C15 NbCo$_{2}$
functional: LDA (VWN)
total magnetic moment per atom: 0.00 Bohr magnetons per atom

FeMn3PtNi3 [P-4m2]
functional: r²SCAN
total magnetic moment per atom: 1.99 Bohr magnetons per atom

L12 Ni$_{3}$Fe [#221]
functional: revTPSS
total magnetic moment per atom: 1.22 Bohr magnetons per atom
expt.: saturation moment per atom 1.183 μB (magnetic induction)

Co4InGe3 [R3]
functional: r²SCAN
total magnetic moment per atom: 0.38 Bohr magnetons per atom